HfZrO4 (HZO) (P-4m2, #115), (001) biaxial strain, ε = +1.2% by MACE-MPA-0+D3(BJ) (machine-learned potential) (remark: without LO-TO splitting) => highest zone-center phonon frequency 627 cm⁻¹
CuBaGaF6 (P312) by PBE (remark: without LO-TO splitting) => highest zone-center phonon frequency 489 cm⁻¹
Ge1 Si7 (Amm2, #38), at a pressure of 1.5 GPa by PBEsol (remark: without LO-TO splitting) => highest zone-center phonon frequency 508 cm⁻¹
Al2 Ga1 N4 Sc1 (Pm, #6), (010) biaxial strain, ε = +4.5% by PBEsol (remark: without LO-TO splitting) => highest zone-center phonon frequency 672 cm⁻¹
Ga1 In2 N6 Sc3 (R3, #146) by r2SCAN (remark: without LO-TO splitting) => highest zone-center phonon frequency 626 cm⁻¹
Al2 In1 N3 (I-4m2, #119) by PET-MAD-S 1.6 (machine-learned potential) (remark: without LO-TO splitting) => highest zone-center phonon frequency 753 cm⁻¹
Hf1 O5 W1 (I4mm, #107) by PET-OMat-S+D3(BJ) (machine-learned potential) (remark: without LO-TO splitting) => highest zone-center phonon frequency 1003 cm⁻¹
Cl6 K1 P1 Sn2 (P4/mmm, #123) by PET-OMAD-S (machine-learned potential) (remark: without LO-TO splitting) => highest zone-center phonon frequency 206 cm⁻¹
Ga1 La2 O6 Sc1 (P4/mmm, #123) by MACE-MPA-0 (machine-learned potential) (remark: without LO-TO splitting) => highest zone-center phonon frequency 711 cm⁻¹
GeSi3 (P-4m2), -3% biaxial strain in the (100) plane by PBE (remark: without LO-TO splitting) => highest zone-center phonon frequency 505 cm⁻¹ [experimental value: Si0.75Ge0.25 (diamond-type random alloy, Fd-3m): highest zone-centre phonon 502 cm⁻¹ (film, 300 K, Raman scattering)]
Ge5 Si3 Sn2 (C2, #5) by GFN1-xTB (tight binding) (remark: without LO-TO splitting) => highest zone-center phonon frequency 350 cm⁻¹
Mg1 S2 Sr1 (R-3m, #166), +1% strain applied along the [11-20] axis by PET-MAD-S 1.6 (machine-learned potential) (remark: without LO-TO splitting) => highest zone-center phonon frequency 285 cm⁻¹
Al1 N3 Sc2 (Immm, #71), (001) biaxial strain, ε = -1.5% by CHGNet 0.3.0+D3(BJ) (machine-learned potential) (remark: without LO-TO splitting) => highest zone-center phonon frequency 542 cm⁻¹
Mg5 S5 Se1 Zn1 (P2, #3) by PET-OMAD-S (machine-learned potential) (remark: without LO-TO splitting) => highest zone-center phonon frequency 372 cm⁻¹
cassiterite (tin dioxide) by PBEsol (remark: without LO-TO splitting) => highest zone-center phonon frequency 720 cm⁻¹ [experimental value: highest zone-centre phonon 782 cm⁻¹ (rutile, single crystal, B2g, Raman active)]
ZrS2 (zirconium disulfide) (Pca21, #29), +1.5% [100] uniaxial strain, lateral dimensions fixed by PBEsol (remark: without LO-TO splitting) => highest zone-center phonon frequency 367 cm⁻¹ [experimental value: unstrained ZrS2 (1T trigonal, P-3m1): highest zone-centre phonon 334 cm⁻¹ (300 K, micro-Raman spectroscopy)]
Li3Bi (lithium bismuthide) (P63/mmc, #194) by vdW-DF-C09 (remark: without LO-TO splitting) => highest zone-center phonon frequency 414 cm⁻¹
Na2FeO4 (sodium ferrate) (Cmcm, #63), (001) biaxial strain, ε = -2.4% by PET-OMat-S (machine-learned potential) (remark: without LO-TO splitting) => highest zone-center phonon frequency 869 cm⁻¹
N2 Nb1 Ta1 (P321, #150) by SevenNet-l3i5 (machine-learned potential) (remark: without LO-TO splitting) => highest zone-center phonon frequency 656 cm⁻¹
As4 Cu3 Mg3 (P-43m, #215) by PET-OMAD-S (machine-learned potential) (remark: without LO-TO splitting) => highest zone-center phonon frequency 275 cm⁻¹
C2 Cr1 Mo1 S2 (P2/m, #10) by PET-OMat-S (machine-learned potential) (remark: without LO-TO splitting) => highest zone-center phonon frequency 713 cm⁻¹
hcp Al (P63/mmc) by r2SCAN (remark: without LO-TO splitting) => highest zone-center phonon frequency 327 cm⁻¹
As1 Cd2 Cl1 (P3m1, #156), (0001) biaxial strain, ε = +2.4% by PBE (remark: without LO-TO splitting) => highest zone-center phonon frequency 191 cm⁻¹
As2Se3, sheet by PBEsol (remark: without LO-TO splitting) => highest zone-center phonon frequency 263 cm⁻¹